DFT results

| Compound | Symmetry | Case | Theory | Remark | Result | experiment |
|---|---|---|---|---|---|---|
| Pb2HfTiO6 | I4/m | - | mBJ | - | calculated band gap 2.91 eV | - |
| Pt3TeS2Se3 | - | sheet, +1% biaxial strain in its plane | DFT (PBEsol) | - | energy relative to the unstrained cell 2.263 meV/atom; mean in-plane stress, positive in tension 0.948 N/m | - |
| NbNa3Se4 | I-43m | - | DFT (PBE) | - | calculated band gap 1.29 eV | - |
| VW2Ge2Si4 | C2/m | - | MS2 | - | density of states within about 0.2 eV of the Fermi level 0.308 states/eV per atom | - |
| β-GaS | P63/mmc | - | r2SCAN+D3(BJ) | - | calculated band gap 1.90 eV | band gap 2.4 eV (approximate) |
| MgO | - | - | GW (G0W0@PBE) | - | calculated smallest direct gap 6.849 eV | band gap 7.83 eV |
| layered NiLiO2 | R-3m | - | PET-OMat-S (machine-learned potential) | - | volume 8.7 Å³/atom | - |
| BN | Fm-3m | - | rVV10 | - | shear modulus (Hill average) 276.8 GPa; Young's modulus (Hill average) 658.7 GPa; energy relative to the P-6m2 structure 1947 meV/atom; Poisson's ratio (Hill average) 0.190 | BN (cubic (c-BN), F-43m): shear modulus 405 GPa; BN (cubic, F-43m): Poisson's ratio 0.15; BN (h-BN, P63/mmc): Young's modulus 84 GPa (ceramic, 298 K) |
| Sc2GeSb2Se7 | P-3m1 | -1.5% biaxial strain in the (0001) plane | HSE06 hybrid DFT | - | calculated band gap 0.69 eV | - |
| PtMnAs | P-62m | no spin | r2SCAN meta-GGA | doubtful: it includes the strain energy of another functional's geometry | energy relative to the ferromagnetic start 2226 meV per Mn atom | - |
| CaZrO2I2 | P4mm | at 2 GPa | HSE06@PBE | - | calculated smallest direct gap 3.487 eV | - |
| lonsdaleite Ge | - | +3% uniaxial strain along [11-20] | GFN1-xTB (tight binding) | - | energy relative to the unstrained cell 5.483 meV/atom; uniaxial stress, positive in tension 2.203 GPa | - |
| α-cristobalite SiO2 | - | +2% biaxial strain in the (100) plane, other dimensions held | DFT (PBEsol) | - | mean distance to the nearest neighbour 1.619 Å; shortest distance from O to its first shell of neighbours 1.618 Å; longest distance from O to its first shell of neighbours 1.620 Å | - |
| AlGaScN3 | I4mm | -2% biaxial strain in the (001) plane | revPBE | - | volume 10.0 Å³/atom | - |
| MgZnO2 | P-4m2 | - | DFT-LDA | - | calculated smallest direct gap 2.103 eV | MgZnO2 (alloy, P63mc): band gap 4.5 eV (film) |
| SbSBr | Pnma | +2% biaxial strain in the (010) plane, other dimensions held | PBE+D3(BJ) | - | calculated smallest direct gap 1.807 eV | unstrained SbSBr (Pnma): band gap 2.2 eV (single crystal, photoconductivity spectrum) |
| AlGa3InY3N8 | Pm | +1% uniaxial strain along [001] | revPBE | - | calculated band gap 1.13 eV | - |
| Nb2Hf3N5 | R-3m | +1% uniaxial strain along [1-100] | r2SCAN meta-GGA | - | lattice constant c 38.72 Å; density 11.70 g/cm³; mean distance to the nearest neighbour 2.229 Å; shortest distance from Nb to its first shell of neighbours 2.232 Å; longest distance from Nb to its first shell of neighbours 2.240 Å; mean transverse strain -0.294 % | - |
| Ag | - | - | rVV10 | - | bulk modulus 93 GPa | bulk modulus 101.2 GPa (single crystal, from literature single-crystal elastic constants) |
| SnSi11 | P3m1 | - | SevenNet-l3i5 (machine-learned potential) | - | elastic constant C44 37.09 GPa; Poisson's ratio (Hill average) 0.281; Vickers hardness (empirical estimate) 6.253 GPa; longitudinal speed of sound in a polycrystal 7.035 km/s; transverse speed of sound in a polycrystal 3.881 km/s; elastic Debye temperature 462.9 K | - |
| SnMnO4 | Cmmm | - | DFT-LDA | - | lattice constant a 6.380 Å; lattice constant b 6.467 Å; lattice constant c 3.028 Å; density 6.317 g/cm³; mean distance to the nearest neighbour 1.901 Å | - |
| ZrCo6Si2Ge4 | P-6m2 | - | DFT-LDA | - | density of states within about 0.4 eV of the Fermi level 0.671 states/eV per atom | - |
| L12 Pt3Pd | - | +3.6% shear strain between [110] and [001] | r2SCAN meta-GGA | doubtful | mean Fermi velocity 2.944 10⁵ m/s | - |
| InGa2Al3P6 | P31m | - | DFT (PBE) | doubtful | mean electron mass 0.16 m_e | - |